Simulation summary

Q: What does WC give for ZrWN [P3m1] (fixed ZrWC cell)?
A: The density of states within about 0.2 eV of the Fermi level is 0.392 states/eV per atom and the mean Fermi velocity is 5.754 10⁵ m/s.

Task: estimate the HSE06@PBE result for ordered Cd0.5Zn0.5Se [P-4m2] ([001] axis strained uniaxially by -3%).
Answer: calculated band gap 1.79 eV
As measured, unstrained Cd0.5Zn0.5Se (alloy, F-43m) has a band gap of 2.1 eV (experimental value quoted from Adachi's 2009 compilation).